Simulation summary

PbGa4O7 [Pmn21] was studied in HSE06, where its calculated lowest direct bandgap equals 5.01 eV.
α-NaVO3 was studied in HSE06, where its calculated lowest direct bandgap equals 4.88 eV. In experiments on it, the band gap is 3.1 eV (powder, 295 K, diffuse reflectance).
Within HSE06, RhSiTe [Pbca] is found to have a calculated lowest direct bandgap of 0.89 eV and a calculated band gap with SOC of 0.64 eV.
FeNb2O6 [Pbcn] was studied in HSE06, where its calculated lowest direct bandgap equals 2.39 eV, its D_calc equals 5.43 g/cm³ and its energy relative to competing phases equals -35 meV/atom. Experimentally, FeNb2O6 (Pbcn) has an optical gap of 2.08 eV (columbite, Fe2+ to Nb5+ charge-transfer transition).